BaNiO2 (space group Ima2, orthorhombic)
functional: r2SCAN+U
atomic volume: 17 Å^3/atom
lab value: BaNiO2 (Cmcm): volume 15.58 Å³/atom (diffraction)

N2O2S2Se (space group C2/c, monoclinic)
functional: r2SCAN+D4
atomic volume: 18 Å^3/atom